Computed values

PET-OMat-S (machine-learned potential) predicts that tetragonal Al$_{3}$Ru$_{4}$Ti (#123) has a formation energy of -0.7 eV atom⁻¹.
HSE06 hybrid DFT predicts that monoclinic NaH$_{2}$N (#5) has a computed E$_{g}$ of 3.4 eV.
DSH predicts that rhombohedral HfMgO$_{3}$ (#155) has a computed E$_{g}$ of 7.1 eV.
DFT (PBEsol) gives tetragonal TiAg$_{4}$S$_{4}$ (#121) (remark: doubtful) an orientationally averaged effective hole mass (harmonic average) of 1.193 m_0, a polycrystalline transverse sound velocity of 1.655 km/s and a Debye temperature from elastic constants of 201.8 K.
r2SCAN meta-GGA predicts that Ba2SrW2O9 (R-3m) (remark: doubtful: the cell and its end members may not have kept one structure) has a ΔH$_{mix}$ relative to Ba$_{3}$W$_{2}$O$_{9}$ (R$\bar{3}$m) and Sr$_{3}$W$_{2}$O$_{9}$ (R$\bar{3}$m) of -7.540 meV atom⁻¹.
PET-OMAD-S (machine-learned potential) predicts that orthorhombic In$_{3}$AlAsSb$_{3}$ (#25) has a Debye temperature from elastic constants of 208.8 K.
SCAN+rVV10 predicts that tetragonal NbCaNO$_{2}$ (#99) has an atomic volume of 13 Å3/atom.
PET-MAD-S 1.6 (machine-learned potential) gives Ti4GaGe (P-6m2) (on the lattice of Ti4GaSn) a lowest zone-centre optic mode frequency (negative when imaginary) of 101.2 1/cm.
vdW-DF3-opt1 predicts that B19 TiPt (Pmma) (+4.5% uniaxial strain along [001]) has an atomic volume of 16 Å3/atom. When unstrained TiPt (Pm-3m) is measured, the volume is 16.26 Å³/atom (diffraction).
MACE-MPA-0 (machine-learned potential) gives trigonal NbHf$_{2}$C$_{3}$ (#164) an atomic volume of 12 Å3/atom.
HISS predicts that orthorhombic InFe (#65) has a magnetic moment per atom of 1.3 μB/atom.
MACE-MPA-0 (machine-learned potential) predicts that tetragonal ZnHgMg$_{2}$S$_{4}$ (#121) has a formation energy of -0.9 eV atom⁻¹.
HSE06 hybrid DFT gives hexagonal NiScSi (#189) (keeping the ScNiAl lattice) a DOS near E$_{F}$ (about ±0.2 eV) of 0.274 states/eV per atom.
r2SCAN-L gives trigonal Al$_{3}$Cu$_{2}$ (#164) (keeping the Pt$_{2}$Al$_{3}$ lattice) a DOS near E$_{F}$ (about ±0.2 eV) of 0.318 states/eV per atom.
DFT (PBEsol) gives monoclinic CdZnSSe (#8) (at 0.5 GPa) (remark: without LO-TO splitting) a top zone-centre optical mode of 303 1/cm.
PBEsol+DMFT predicts that hexagonal Zn$_{3}$Rh$_{2}$PtZr$_{3}$ (#189) (keeping the Zr$_{3}$PtNi$_{2}$Zn$_{3}$ lattice) has a largest screened d-shell local moment in the paramagnetic phase of 0.045 μ_B, a largest instantaneous d-shell magnetic moment of 1.173 μ_B and a mass enhancement m*/m of 1.012.
r2SCAN meta-GGA predicts that trigonal LaBa (#164) has a DOS near E$_{F}$ (about ±0.2 eV) of 1.534 states/eV per atom, a directionally averaged bare plasma frequency of 2.585 eV, an in-plane Drude plasma frequency of 2.591 eV, a c-axis Drude plasma frequency of 2.572 eV, a ρ × λ (directional average) of 22.69 10⁻¹⁶ Ω m² and a ρλ figure of merit for basal-plane transport of 22.78 10⁻¹⁶ Ω m².
DFT (PBEsol) gives monoclinic Al$_{3}$GaAs$_{3}$Sb (#8) ((100) plane strained biaxially by -0.5%) an atomic volume of 24 Å3/atom.
vdW-DF2 predicts that trigonal Hg$_{4}$SeTe$_{3}$ (#156) has an atomic volume of 39 Å3/atom.
SevenNet-l3i5 (machine-learned potential) predicts that Zr4Cu3PdAl4 (P2/m) has a bulk modulus K of 122 GPa.
r2SCAN+D3(BJ)-ATM predicts that rhombohedral In$_{2}$MgGeO$_{6}$ (#146) (remark: doubtful: it includes the strain energy of another functional's geometry) has a formation energy of -2.1 eV atom⁻¹.
DFT (PBEsol) gives tetragonal IrRuCaAs$_{2}$ (#119) an atomic volume of 18 Å3/atom.
DFT-LDA gives rhombohedral In$_{5}$P$_{2}$Sb$_{3}$ (#160) (remark: doubtful: it includes the strain energy of another functional's geometry) a formation energy of -0.1 eV atom⁻¹.
HSE06 hybrid DFT gives rhombohedral TiInAlZnO$_{6}$ (#146) (remark: doubtful: it includes the strain energy of another functional's geometry) a ΔH$_{mix}$ relative to ZnIn$_{2}$TiO$_{6}$ (R3) and ZnAl$_{2}$TiO$_{6}$ (R3) of 30.50 meV atom⁻¹.